First-principles data

Crystal	Symmetry	Case	Functional	Remark	Result	observed
In3Ni2 (0001)	P-3m1	5.3 Å film	LDA	-	density of states within about 0.2 eV of the Fermi level 0.628 states/eV per atom	-
WRuO4	Cmmm	-	r²SCAN	-	density of states within about 0.2 eV of the Fermi level 0.393 states/eV per atom	-
L10 GaMn	P4/mmm	-	GGA-PBE	-	density of states within about 0.2 eV of the Fermi level 0.470 states/eV per atom; mean Fermi velocity 5.193 10⁵ m/s; spin polarisation near the Fermi level -28.13 %; largest spin moment on one atom 2.473 μB	-
AgNi (110)	Pm-3m	8.5 Å film	GGA-PBEsol	-	density of states within about 0.2 eV of the Fermi level 1.386 states/eV per atom; largest spin moment on one atom 0.455 μB	-
hcp Ni	-	-	LDA	-	density of states within about 0.2 eV of the Fermi level 1.960 states/eV per atom; mean Fermi velocity 2.182 10⁵ m/s; spin polarisation near the Fermi level -82.16 %; largest spin moment on one atom 0.637 μB	Ni (Fm-3m): ordered moment = 0.6 μB (for Ni, reduced to saturation at 0 K)
Ta3CN2	Ama2	(010) surface, 9.0 Å film	GGA-PBEsol	-	density of states within about 0.2 eV of the Fermi level 0.476 states/eV per atom	-
Li3Cd	Fm-3m	(110) surface, 9.3 Å film	GGA-PBEsol	-	density of states within about 0.2 eV of the Fermi level 0.563 states/eV per atom	-
ordered W0.75Mo0.25Te1.75Se0.25	Pm	freestanding sheet, 2 layers	GGA-PBE	-	density of states within about 0.2 eV of the Fermi level 0.252 states/eV per atom	-
ordered Hf0.5Zr0.5N (110)	P4/mmm	6.8 Å film	GGA-PBE	-	density of states within about 0.2 eV of the Fermi level 0.370 states/eV per atom	-
ScY (11-20)	P-6m2	10.3 Å film	LDA	-	density of states within about 0.2 eV of the Fermi level 2.003 states/eV per atom	-
Ru2N (11-20)	R-3m	6.9 Å film	GGA-PBE	-	density of states within about 0.2 eV of the Fermi level 1.103 states/eV per atom	-
SnSrP (001)	P4/nmm	8.9 Å film	GGA-PBEsol	-	density of states within about 0.2 eV of the Fermi level 0.482 states/eV per atom	-
Hf2CSi (100)	Imm2	9.3 Å film	rev-vdW-DF2	-	density of states within about 0.2 eV of the Fermi level 0.728 states/eV per atom	-
1T-Nb2CS2	-	freestanding sheet, 1 layer	LDA	doubtful: the k-mesh, or the interpolation on it, may be too coarse	density of states within about 0.2 eV of the Fermi level 0.241 states/eV per atom	-
orthorhombic SnPd (010)	-	4.0 Å film	GGA-PBE	doubtful	density of states within about 0.2 eV of the Fermi level 0.329 states/eV per atom	-
SnTiS4	P2/m	freestanding sheet, 2 layers	LDA	doubtful	density of states within about 0.2 eV of the Fermi level 0.168 states/eV per atom	-
CoRuSi2	P21	-	GGA-PBE	-	density of states within about 0.2 eV of the Fermi level 0.378 states/eV per atom; spin polarisation near the Fermi level -16.40 %; largest spin moment on one atom 0.706 μB	-
AlZrC2 (110)	P4/mmm	4.6 Å film	LDA	-	density of states within about 0.2 eV of the Fermi level 0.362 states/eV per atom	-
α-ZrSi	Pnma	(100) surface, 3.5 Å film	GGA-PBE	-	density of states within about 0.2 eV of the Fermi level 0.874 states/eV per atom	-
AlCo (11-20)	P-6m2	6.8 Å film	LDA	-	density of states within about 0.2 eV of the Fermi level 0.996 states/eV per atom; largest spin moment on one atom 0.874 μB	-
BiGaMg4	R-3m	-	GGA-PBEsol	-	density of states within about 0.2 eV of the Fermi level 0.174 states/eV per atom	-
FeSb2	Pnnm	(001) surface, 4.7 Å film	GGA-PBE	doubtful	density of states within about 0.2 eV of the Fermi level 1.103 states/eV per atom	-
CuAl (11-20)	P-6m2	4.1 Å film	LDA	-	density of states within about 0.2 eV of the Fermi level 0.430 states/eV per atom	-
WNbGe2Si2 (100)	C2/m	8.1 Å film	r²SCAN	-	density of states within about 0.2 eV of the Fermi level 0.518 states/eV per atom	-
Sn2IrCuIn2 (11-20)	R-3m	4.5 Å film	LDA	doubtful	density of states within about 0.2 eV of the Fermi level 0.392 states/eV per atom	-
α-MoB2	P6/mmm	(11-20) surface, 7.6 Å film	r²SCAN+rVV10	-	density of states within about 0.2 eV of the Fermi level 0.617 states/eV per atom	-
AlSc2 (10-10)	P63/mmc	12.6 Å film	LDA	-	density of states within about 0.2 eV of the Fermi level 1.135 states/eV per atom	-
NaHg	Cmcm	(001) surface, 5.3 Å film	r²SCAN	-	density of states within about 0.2 eV of the Fermi level 0.391 states/eV per atom	-
AlB2-type ScB2	-	-	LDA	-	density of states within about 0.2 eV of the Fermi level 0.309 states/eV per atom; mean Fermi velocity 6.006 10⁵ m/s	-
omega-phase Ti (10-10)	-	6.6 Å film	rev-vdW-DF2	-	density of states within about 0.2 eV of the Fermi level 1.817 states/eV per atom	-
CoFeO4	P2/m	-	PBE+D3(BJ)	-	density of states within about 0.2 eV of the Fermi level 0.611 states/eV per atom; spin polarisation near the Fermi level -86.32 %; largest spin moment on one atom 2.048 μB	-
C40 TaSi2	P6422	(0001) surface, 6.6 Å film	GGA-PBEsol	-	density of states within about 0.2 eV of the Fermi level 0.825 states/eV per atom	-